formula, space group, method, remark, volume [A^3/atom], observed
CdZnS2, I-42d, vdW-DF-cx, -, 22.5, -
AlNbO4, C2/c, HSE06 hybrid DFT, -, 9.4, -
Ca2Mn3O8, C2/m, PET-OMat-S (machine-learned potential), not the ground state, 12.0, volume = 11.53 Å³/atom (diffraction)
AuZn5, P21/m, DFT (PBEsol), -, 14.6, -
Ta12IrRh3, Fm-3, r2SCAN meta-GGA, -, 17.0, -
Y4Pt4GaSn5, P1, PET-MAD-S 1.6 (machine-learned potential), -, 21.8, -
Cu6AuSn, P-6m2, HSE06 hybrid DFT, -, 13.9, -
alpha′-Ag3In, Pm-3m, PET-OMat-S (machine-learned potential), -, 19.0, volume = 17.79 Å³/atom (diffraction)
ScZrP2, R-3m, r2SCAN meta-GGA, -, 18.6, -
Pt9Ag5Au, Cm, DFT (PBEsol), -, 15.5, -
CoAg3Al3, R3m, MACE-MPA-0 (machine-learned potential), -, 15.8, -
VRu5, P1, SOGGA, -, 13.2, -